Calculated properties

PBEsol run on Mo2Ta7RbN10 (space group P-6m2) finished: V/N = 11 Å³ per atom
r²SCAN run on TiAlYCaO6 (space group P21) finished: K0 = 200 GPa
an estimate of Ce³⁺'s light (PBEsol ΔSCF and a learned potential's force constants) run on Mg2LuGd2Si3O11N (space group I-4) finished: predicted Stokes shift ΔS of the Ce³⁺ activator = 0.35 eV, estimated FWHM of each of the two Ce³⁺ emission bands at room temperature = 260 meV
r²SCAN run on AcGe3 (0001) (space group R-3m) finished: surface energy = 0.5 J m-2